Calculated properties

| Formula | Space group | Case | Functional | Remark | Result | expt. |
|---|---|---|---|---|---|---|
| inverse Heusler Fe2CoSi | F-43m | +1.5% biaxial strain in the (001) plane | HISS | doubtful | volume 12 Å³ per atom | - |
| monteponite (cadmium monoxide) | - | -1.6% biaxial strain parallel to (001) | HSE06 | - | lowest optical phonon at the zone centre (negative if imaginary) 193.0 cm⁻¹ | - |
| Pb2LaNbO6 | I4/m, tetragonal | - | PBEsol | - | lowest optical phonon at the zone centre (negative if imaginary) -135.5 cm⁻¹; mean electronic relative permittivity 7.036; long-wavelength refractive index (mean over directions) 2.652 | - |
| SrGa4O7 | C2/c, monoclinic | +0.75% [010] uniaxial strain | r2SCAN | - | volume 14 Å³ per atom | unstrained SrGa4O7 (C2/c): volume 14.11 Å³/atom (diffraction) |
| ordered CuInS0.5Te1.5 | C2, monoclinic | - | MS1 | doubtful: the gap is so narrow that the bands may be inverted | hole mass (harmonic mean over directions) 0.418 m_e | - |
| Au2GaSb | R3m, rhombohedral | - | r²SCAN-L | - | volume 22 Å³ per atom | - |
| ordered Hf0.5Zr0.5STe | Cm, monoclinic | - | r²SCAN+D3(BJ) | - | lowest optical phonon at the zone centre (negative if imaginary) 63.11 cm⁻¹ | - |
| Y2SnSe | R-3m, rhombohedral | - | LDA | - | volume 25 Å³ per atom | - |
| SrCaCdS3 | C2/c, monoclinic | - | PBEsol | - | volume 23 Å³ per atom | - |
| Ag3HF2 | P-3m1, trigonal | - | MS0 | - | formation energy -0.5 eV per atom | - |
| Ba2Sr3Pd | C2/m, monoclinic | - | PBEsol | doubtful: it relaxed to a cell whose proportions differ from the given one's by over 8% | calculated band gap 0.0 eV | - |
| ordered Ba0.5Sr0.25Ca0.25Te | Cmmm, orthorhombic | - | r2SCAN | - | hole mass (harmonic mean over directions) 0.394 m_e; highest zone-centre vibration of the computed cell 154.2 cm⁻¹; energy of mixing from Ba3CaTe4 and Sr3CaTe4 in the Cmmm structure 28.42 meV/atom | - |
| Na3Ir3SeS5 | Cm | - | PBEsol | - | volume 18 Å³ per atom | - |
| ordered CdS0.2Se0.8 | I-4m2, tetragonal | - | HSE03 | - | calculated band gap 1.4 eV | - |
| Ca3GaN3 | P4/mmm | - | rSCAN | - | calculated band gap 0.0 eV | - |
| Nb2Ta4Mo3 | P-3m1 | - | r2SCAN | - | formation energy -0.1 eV per atom | - |
| La2Ag2Al | Immm, orthorhombic | - | r2SCAN | - | density of states within about 0.2 eV of the Fermi level 0.932 states/eV per atom; shear modulus (Hill average) 14.94 GPa; Young's modulus (Hill average) 41.52 GPa; Poisson's ratio (Hill average) 0.390; longitudinal speed of sound in a polycrystal 3.501 km/s; transverse speed of sound in a polycrystal 1.487 km/s | - |
| CuInGeO4 | I-4, tetragonal | - | MACE-MPA-0 (machine-learned potential) | - | formation energy -1.4 eV per atom | - |
| Ta10ZrV | C2/m, monoclinic | - | r2SCAN | - | longitudinal speed of sound in a polycrystal 4.143 km/s; transverse speed of sound in a polycrystal 1.912 km/s; elastic Debye temperature 244.6 K | - |
| Ba2SnOS3 | Immm, orthorhombic | - | MS-PBEl | - | formation energy -1.6 eV per atom | - |
| TaWMo2N4 | P-3m1, trigonal | P = 6 GPa | vdW-DF2 | - | calculated band gap 0.0 eV | - |
| Ta4Zr2C3 | P3m1, trigonal | - | LDA | - | density of states within about 0.2 eV of the Fermi level 0.699 states/eV per atom | - |
| BaZnGe | P6_3/mmc, hexagonal | +2.4% biaxial strain parallel to (0001) | PBEsol | - | lowest optical phonon at the zone centre (negative if imaginary) 63.96 cm⁻¹ | - |
| TaNi6Sn | P4/mmm | -1% biaxial strain in the (110) plane | LDA | - | density of states within about 0.2 eV of the Fermi level 0.556 states/eV per atom | - |
| ordered Hg0.2Cd0.6Zn0.2Te | R3m, rhombohedral | - | PBEsol | doubtful: the gap is so narrow that the bands may be inverted | mean electron effective mass 0.03 electron masses | - |
| Co2TaSi2 | I4/mmm, tetragonal | - | RPA@r²SCAN | - | formation energy -0.4 eV per atom | - |
| Ta2VC | P6_3/mmc, hexagonal | - | HSE06 | - | density of states within about 0.2 eV of the Fermi level 0.728 states/eV per atom | - |
| MgIr3 | Imm2, orthorhombic | -0.75% biaxial strain parallel to (001) | LDA | - | density of states within about 0.2 eV of the Fermi level 0.449 states/eV per atom; mean Fermi velocity 5.793 10⁵ m/s; energy relative to the unstrained cell 2.688 meV/atom; mean in-plane stress, positive in tension -4.216 GPa | - |
| SnPb5Si2 | I-4, tetragonal | - | rev-vdW-DF2 | - | density of states within about 0.2 eV of the Fermi level 0.188 states/eV per atom | - |
| SrCa2Ag | P4mm, tetragonal | - | LDA | - | formation energy -0.1 eV per atom | - |
| RbCdIrIBr3Cl2 | P1, triclinic | - | r2SCAN | - | volume 34 Å³ per atom | - |
| VRhGe | F-43m, cubic | - | r2SCAN | - | density 7.890 g/cm³; mean distance to the nearest neighbour 2.492 Å; lattice constant a 5.756 Å; mean distance from the Rh site to its 8 nearest neighbours 2.492 Å | - |